Simulation summary

According to r2SCAN, rhombohedral CdAl4As4S [#160] has a volumetric mass density of 3.89 g cm⁻³, a decomposition energy ΔE_d (compound minus competing phases) of 158 meV per atom, a cohesive energy per atom of 3.50 eV per atom and a total density of states (TDOS) at E_F of 0.19 per eV per atom.
In the lab, Sr2GaNbO6 (I4/m) shows a band gap of 3.8 eV (powder, diffuse reflectance). According to HSE06, Sr2GaNbO6 [I4/m] has a calculated lowest direct bandgap of 4.96 eV and a calculated electronic band gap E_g with SOC included of 4.92 eV.